{"compound": "Gd₃FeO₆", "space_group": "Cmc2₁, #36", "method": "HSE", "computed VBM–CBM gap [eV]": 4.3}
{"compound": "AgCuIn₂Se₄", "space_group": "I4̄, #82", "method": "HSE", "computed VBM–CBM gap [eV]": 0.8, "experimental value": "AgCuIn2Se4 (alloy, I-42d): band gap 1.14 eV (film, optical absorption)"}
{"compound": "InOBr", "space_group": "Pmmn, #59", "method": "HSE", "computed VBM–CBM gap [eV]": 3.3}
{"compound": "Ba₄PtO₆", "space_group": "R3̄c, #167", "method": "r2SCAN0", "computed VBM–CBM gap [eV]": 4.4}
{"compound": "Co3PtTe8", "space_group": "C2/m", "method": "r2SCAN+rVV10", "computed VBM–CBM gap [eV]": 0.0}
{"compound": "InSe2", "space_group": "P21/c", "method": "HSE", "computed VBM–CBM gap [eV]": 1.1}
{"compound": "Mn₃PdS₆", "space_group": "R3̄, #148", "method": "HSE", "computed VBM–CBM gap [eV]": 0.0}
{"compound": "chalcopyrite ZnSiAs₂", "method": "DD-RSH-CAM with spin-orbit coupling", "computed VBM–CBM gap [eV]": 1.7, "experimental value": "band gap 1.7 eV"}
{"compound": "ScInTe₃", "space_group": "R3m, #160", "method": "HSE", "computed VBM–CBM gap [eV]": 1.2}
{"compound": "TiIr₃Al₂", "space_group": "P3̄m1, #164", "method": "r²SCAN", "computed VBM–CBM gap [eV]": 0.0}
{"compound": "Sr₂MnAs₂", "space_group": "Ibam, #72", "method": "HSE", "computed VBM–CBM gap [eV]": 1.8}
{"compound": "MgCdSeS", "space_group": "P3m1", "method": "DD-RSH-CAM with spin-orbit coupling", "computed VBM–CBM gap [eV]": 3.0}
{"compound": "cubic Y2O3", "space_group": "Ia-3", "method": "r²SCAN", "computed VBM–CBM gap [eV]": 4.7, "experimental value": "band gap 5.6 eV (cubic)"}
{"compound": "brownmillerite Sr₂In₂O₅", "method": "HSE", "computed VBM–CBM gap [eV]": 2.4}
{"compound": "BGO (Bi₄Ge₃O₁₂)", "method": "HSE", "computed VBM–CBM gap [eV]": 5.0, "experimental value": "band gap 4.1 eV (eulytite, 298 K, approximate value)"}
{"compound": "Ba₆Ga₃O", "space_group": "Cmc2₁, #36", "method": "r²SCAN", "computed VBM–CBM gap [eV]": 0.0}
{"compound": "Al2Ge2O7", "space_group": "C2/c", "method": "DD-r2SCANH with spin-orbit coupling", "computed VBM–CBM gap [eV]": 7.7}
{"compound": "InAsO₃", "space_group": "R3m, #160", "method": "TASK", "computed VBM–CBM gap [eV]": 4.3}
{"compound": "wurtzite-stannite Cu₂MgSiS₄", "method": "HSE", "computed VBM–CBM gap [eV]": 3.1, "experimental value": "band gap 3.2 eV (orthorhombic)"}
{"compound": "CaNi₇O₁₂", "space_group": "Im3̄, #204", "method": "r²SCAN", "computed VBM–CBM gap [eV]": 0.0}
{"compound": "TbCo₄B", "space_group": "P6/mmm, #191", "method": "r²SCAN", "remark": "4f levels left out", "computed VBM–CBM gap [eV]": 0.0}
{"compound": "Bi2WO6", "space_group": "Aea2", "method": "HSE06 with spin-orbit coupling", "computed VBM–CBM gap [eV]": 3.2}
{"compound": "Sc2Ge2O7", "space_group": "P21/c", "method": "HSE", "computed VBM–CBM gap [eV]": 5.7}
{"compound": "cubic GaSb", "method": "HSEsol", "computed VBM–CBM gap [eV]": 0.9, "experimental value": "band gap 0.67 eV"}